Within r2SCAN meta-GGA, Ca3VRuO7 [I4mm, #107] is found to have a magnetic moment per atom of 0.00 μ_B/atom.
InAu3O2 [Pmma, #51] (+1.5% uniaxial strain along [001]) was studied in SCAN, where its density of states within about 0.4 eV of the Fermi energy equals 0.170 states/eV per atom.
NaBiHf2O6 [Fm-3m] was studied in DFT (PBEsol), where its volume per atom equals 13.4 Å^3/atom.
Within PET-OMAD-S (machine-learned potential), rock-salt LaAs [Fm-3m, #225] (+0.5% uniaxial strain along [111]) is found to have a volume per atom of 28.9 Å^3/atom. As measured, unstrained LaAs (Fm-3m) has a volume of 28.72 Å³/atom (diffraction).
NbWO4 [Cmmm, #65] (-2.4% biaxial strain in the (100) plane, other dimensions held) was studied in DFT (PBE), where its density of states within about 0.2 eV of the Fermi energy equals 0.473 states/eV per atom, its E(ε) − E(0) equals 28.56 meV per atom and its ⟨σ∥⟩ (tension positive) equals -17.76 GPa.
ordered In0.5Al0.5As0.5Sb0.5 [Pmm2, #25] (+2.4% biaxial strain in the (001) plane, other dimensions held) was studied in DFT (PBE), where its lowest ω_opt(Γ) (< 0 if imaginary) equals 61.29 cm^-1.
Within PBE+D3(BJ), CsSnClI2 [Pmmm, #47] (-1.5% uniaxial strain along [010]) is found to have a calculated electronic band gap of 1.69 eV.
antiperovskite Ca3SnO was studied in r2SCAN meta-GGA, where its mass density equals 3.765 g cm⁻³, its nearest-neighbor distance averaged over all atoms equals 2.613 Å, its a equals 4.827 Å and its ⟨d⟩ from the Sn site to its 12 NNs equals 3.413 Å. Experiment gives Ca3SnO (Pm-3m) a = 4.834 Å (antiperovskite).
Within DFT-LDA, ordered Hf0.25Zr0.25Ti0.5W2 [P3m1, #156] (-1.2% biaxial strain in the (0001) plane) is found to have a density of states within about 0.4 eV of the Fermi energy of 0.609 states/eV per atom.
Pt3NiGeSi3 [Pm, #6] (-0.8% biaxial strain in the (001) plane) was studied in DFT (PBE), where its volume per atom equals 14.9 Å^3/atom.
Within DFT (PBE), Ni2Pd4Ge2Si [Pm, #6] is found to have an average first-shell bond length around the Ni site of 2.740 Å.
Within DFT (PBE), a two-dimensional crystal of CuSn5O6 is found to have a density of states within about 0.2 eV of the Fermi energy of 0.079 states/eV per atom.
InBiS2 [P3m1] (at 1.5 GPa) was studied in LAK, where its calculated smallest valence-to-conduction band gap at the same k-point equals 1.609 eV.
LaGaO3 [Pm-3m] was studied in SevenNet-l3i5 (machine-learned potential), where its volume per atom equals 12.0 Å^3/atom. When LaGaO3 (Pnma) is measured, the volume is 11.78 Å³/atom (diffraction).
Within WC, NaS [P63/mmc, #194] is found to have a heat of formation of -0.32 eV per atom. In experiments on NaS (P-62m), the formation enthalpy is -201.3 kJ/mol (298 K).
NaCdC12 [P6/mmm, #191] was studied in r2SCAN meta-GGA (remark: doubtful: it includes the strain energy of another functional's geometry), where its heat of formation equals -0.03 eV per atom.
YCoGa5 [P4/mmm, #123] (at 3 GPa) was studied in r2SCAN meta-GGA (remark: without LO-TO splitting), where its top zone-centre optical mode equals 273 cm^-1.
sinoite (Si2N2O) was studied in DFT (PBEsol), where its calculated electronic band gap equals 4.95 eV.
Within SevenNet-l3i5 (machine-learned potential), CdHg3Zn2S6 [P3m1] is found to have a heat of formation of -0.41 eV per atom.
Within DFT (PBE), ordered PtGe0.25Si0.75 [Pm, #6] is found to have a d_min(Pt–first shell) of 2.419 Å and a maximum first-shell Pt–neighbour separation r_max of 3.036 Å.
NiCuSe2S2 [P2/m] (+0.5% uniaxial strain along [001]) was studied in DFT (PBEsol), where its maximum first-shell S–neighbour separation r_max equals 2.495 Å and its mean lateral strain ε_lat equals -0.214 %.
CuCrV2O8 [C2/m, #12] was studied in PBE+U, where its volume per atom equals 12.4 Å^3/atom.
ordered In0.5Ga0.5P0.5As0.5 [P-4m2, #115] was studied in DFT-LDA, where its calculated electronic band gap equals 0.32 eV.
Within r2SCAN meta-GGA, beta-Si3N4 [P63/m] (at 15 GPa) is found to have a lowest ω_opt(Γ) (< 0 if imaginary) of 174.0 cm^-1.
Within vdW-DF2, ordered CuS0.5Se0.5 [P3m1, #156] (+1.5% biaxial strain in the (0001) plane, other dimensions held) is found to have a density of states within about 0.4 eV of the Fermi energy of 0.319 states/eV per atom.
InGa2N3 [Cm, #8] was studied in DFT (PBE), where its volume per atom equals 13.1 Å^3/atom.
Within PET-OMAD-S (machine-learned potential), V2SiC [P4/mmm, #123] is found to have an elastic tensor component C44 of 65.96 GPa, a Poisson's ratio νH in the Hill approximation of 0.282, a vL (polycrystal) of 8.057 km/s, a shear sound speed (polycrystalline) of 4.442 km/s and a ΘD (elastic) of 653.9 K.
Co3Pd [Imm2] was studied in r2SCAN meta-GGA (remark: doubtful: it includes the strain energy of another functional's geometry), where its heat of formation equals 0.07 eV per atom.
Within DFT (PBEsol), γ-Ni is found to have an elastic tensor component C12 of 182.9 GPa, an elastic tensor component C44 of 145.4 GPa, a maximum local spin moment of 0.588 μB, a Poisson's ratio νH in the Hill approximation of 0.298, a vL (polycrystal) of 6.261 km/s and a shear sound speed (polycrystalline) of 3.360 km/s. In experiments on Ni (Fm-3m), the C12 is 150 GPa (fcc, single crystal, 300 K), the C44 is 125 GPa (single crystal, 300 K), the ordered moment is 0.6 μB (for Ni, reduced to saturation at 0 K), the Poisson's ratio is 0.31 (293 K), the longitudinal speed of sound is 5630 m/s, or 5.63 km/s (from measured elastic properties) and the transverse speed of sound is 3078 m/s (polycrystal, hard).
Within DFT (PBEsol), B2 CoFe is found to have an a of 2.810 Å, a mass density of 8.590 g cm⁻³ and a nearest-neighbor distance averaged over all atoms of 2.434 Å. As measured, CoFe (Pm-3m) has a = 2.856 Å and a density of 8.2 g/cm³ (wairauite).
Within DFT (PBEsol), Sr2HfTiO6 [P4/mmm] (+1.5% uniaxial strain along [110]) is found to have an a of 5.688 Å, a c-axis lattice parameter of 4.021 Å, a mass density of 6.352 g cm⁻³, a nearest-neighbor distance averaged over all atoms of 2.144 Å, a d_min(Hf–first shell) of 2.011 Å and a maximum first-shell Hf–neighbour separation r_max of 2.082 Å.
Within SevenNet-l3i5 (machine-learned potential), In4P3As [P3m1] is found to have a lowest ω_opt(Γ) (< 0 if imaginary) of 44.54 cm^-1.